Sr₃Ga₃Ge₂TaO₁₄ (P321) by r2SCAN => volume 13.6 Å³ per atom
A15 Zr₃Au (Pm3̄n), +3% (111) biaxial strain by r2SCAN => volume 21.5 Å³ per atom [expt.: unstrained Zr3Au (Pm-3n): volume = 20.64 Å³/atom (diffraction)]
YbSe (Pm3̄m) by PBEsol => volume 22.2 Å³ per atom [expt.: YbSe (Fm-3m): volume = 26.09 Å³/atom (diffraction)]
pyrochlore La₂Sn₂O₇, uniaxial strain ε = -2% along [001] by r2SCAN => volume 13.9 Å³ per atom
FeBiTe (P2₁/c) by PBEsol => volume 21.0 Å³ per atom
NiAl₂ (Fm3̄m) by PET-OMat-S (machine-learned potential) => volume 15.2 Å³ per atom
InGa₃N₂As₂ (Cm), under an applied pressure of 3 GPa by OFR2 => volume 17.0 Å³ per atom
Zr₄WGe₃ (I4/mcm) by r2SCAN => volume 18.4 Å³ per atom
ScTaC₂ (Pmmn), uniaxial strain ε = -1% along [100] by r2SCAN => volume 11.7 Å³ per atom
LaYGeN₂O₂ (P3m1) by HSE06 => volume 16.9 Å³ per atom
CuAuAgSn₂ (P3m1) by PBEsol => volume 19.9 Å³ per atom
Ga₆AlN₂As₅ (Cm) by GFN1-xTB (tight binding) => volume 20.0 Å³ per atom
Co4Pt3Ni3 (P3m1) by PBEsol => volume 12.2 Å³ per atom
ZrCrP (Pnma) by PBEsol => volume 14.4 Å³ per atom
Sc₃Y₄BN₈ (P3m1) by PET-OMAD-S (machine-learned potential) => volume 15.0 Å³ per atom
Zr₃Sn₃Ta₂N₂ (Fmmm) by r2SCAN => volume 18.3 Å³ per atom
Sn₂S₃Se (C2/m) by r2SCAN+D3(BJ) => volume 24.1 Å³ per atom
Nb2MoO6 (P-31m), P-31m order with 33% unlike pairs by PET-OMAD-S (machine-learned potential) => volume 11.2 Å³ per atom
Ba₂Ge₂AsP₃ (C2), uniaxial strain ε = +1.6% along [001] by r2SCAN => volume 26.7 Å³ per atom
Zr₂HgAl (P4/mmm) by PET-OMat-S (machine-learned potential) => volume 20.4 Å³ per atom
Pt₃O₈ (R3̄), -1% (0001) biaxial strain by r2SCAN => volume 10.5 Å³ per atom
Ag₄Mg₅Tl (P4/mmm), +4.5% (001) biaxial strain by PET-OMat-S (machine-learned potential) => volume 20.4 Å³ per atom
HgTa2O6 (P42/mnm) by HSE06 => volume 12.7 Å³ per atom
Ge₃Si₂C (P3m1), +1% (101̄0) biaxial strain by PBEsol => volume 18.3 Å³ per atom